Simulation summary

CaSn2Pb [P4/mmm] / LDA (remark: doubtful) / DOS near EF (about ±0.2 eV) 0.358 states/eV per atom / mean magnitude of the group velocity on the Fermi surface 5.506 10⁵ m/s
TaNbC2 [Pmm2] / GGA-PBEsol / volume 11.3 Å³/atom
Ti5Al2C3 MAX phase, ε_biax = -1% in the (0001) plane / MACE-MPA-0 (machine-learned potential) / volume 13.0 Å³/atom
IrAl2 [P4/mmm], +1% uniaxial strain parallel to [110] / GGA-PBEsol / volume 16.9 Å³/atom
SnZn3O4 [C2/m] / r²SCAN (remark: without LO-TO splitting) / ω_max(Γ) 497 cm^-1
L12-ordered CoPd3 / GGA-PBEsol / θD^el 365.9 K
Mg2ZrTiO6 [P4/mmm] / GGA-PBEsol / volume 12.3 Å³/atom
In2AlGaO6 [Cm] / HSE06@PBE / computed Eg^dir 3.467 eV
Al7GaN4P4 [Pm], +1.5% [010]/[001] shear strain / PET-OMat-S+D3(BJ) (machine-learned potential) / energy difference ΔE with respect to the unstrained lattice 0.620 meV/atom / shear stress τ 0.883 GPa
CdSnAl4O8 [C2/m], cell parameters taken from MgSnAl4O8 / GGA-PBEsol / computed Eg 0.39 eV
Te [P3121] / r2SCAN+D4 (remark: doubtful) / relative total energy (C2/m phase taken as zero) -66.54 meV/atom
MnO2 [P4_2nm], ε_biax = -2% in the (001) plane / GGA-PBE / hole effective mass (harmonic mean over directions) 2.075 mₑ / maximum local spin moment 2.507 μ_B / average in-plane stress (σxx + σyy)/2 (tensile > 0) -7.853 GPa; vs measured: unstrained MnO2 (P42/mnm): ordered moment = 2.34 μB (for Mn)
W3Cr5 [Cmm2] / r²SCAN / calculated density 12.73 g/cm3 / average distance from each atom to its closest neighbor 2.469 Å / lattice parameter along the a axis 3.004 Å / b 4.291 Å / lattice parameter c 16.42 Å / average of the 8 shortest interatomic distances from the Cr site 2.547 Å
AlSc3O6 [R3], -1.5% uniaxial strain parallel to [0001] / BLYP / computed Eg 4.29 eV
HfNb3Se5O3 [Pmm2] / GGA-PBE (remark: doubtful: it includes the strain energy of another functional's geometry) / ΔHf -1.44 eV/atom
MgZn5Sb4 [P-42m], at 4.5 GPa / r²SCAN / computed Eg 0.00 eV
CoGa2O4 [Fd-3m], +2% uniaxial strain parallel to [110] / TASK / maximum local spin moment 2.634 μ_B
NaLaTi2O6 [P4/mmm] / GGA-PBEsol / volume 11.6 Å³/atom
Fe2Co3Pd3 [Fmmm] / GGA-PBE / magnetic moment per atom 1.50 μB/atom
CoNiCuAl3 [Amm2], +1.5% [100]/[001] shear strain / r²SCAN / DOS near EF (about ±0.2 eV) 0.404 states/eV per atom / energy difference ΔE with respect to the unstrained lattice 1.086 meV/atom / shear stress τ 1.959 GPa
Ti3Ta3Al2C4 [P-3m1], +3% [1-100]/[0001] shear strain / PET-MAD-S 1.6 (machine-learned potential) / energy difference ΔE with respect to the unstrained lattice 5.366 meV/atom / shear stress τ 4.406 GPa
InSbNAs [R3m] / MACE-MPA-0 (machine-learned potential) (remark: doubtful: it relaxed to a cell whose proportions differ from the given one's by over 8%; without LO-TO splitting) / ω_max(Γ) 441 cm^-1
SnSeTe [P63mc], at 1.5 GPa / PBE+D3(BJ) / computed Eg 0.00 eV
Ti6InPb [P-6m2], ε_biax = -3% in the (11-20) plane / LDA / volume 17.0 Å³/atom